How well do first-principles methods describe C9H9N5O (P-1)?

Volume
- experiment: 9.43 Å³/atom (100 K, diffraction)
- calculated, r2SCAN+rVV10: 9.06 Å³/atom